## NaCl-type indium monoarsenide, at p = 2 GPa
DFT-r2SCAN results
calculated energy band gap: 0.00 eV
measured: InAs (zinc blende, F-43m) at ambient pressure: band gap 0.42 eV

## Ta2Sn3Te10 (space group P-3m1), +2% biaxial strain in the (0001) plane
HSE06+D3(BJ) results
calculated energy band gap: 0.00 eV

## AsNO (space group I212121), on the lattice of PNO
DFT-r2SCAN results
harmonic average of the effective mass of holes over crystal directions: 1.708 m₀
modulus of rigidity (Hill average): 26.25 GPa
E_Hill: 71.30 GPa
Poisson's ratio (Hill): 0.358
v_L (polycrystal): 5.035 km/s

## monoclinic PdB2F8 (space group C2/m, #12)
rev-vdW-DF2 results
remark: doubtful
volume per atom: 12.8 Å^3/atom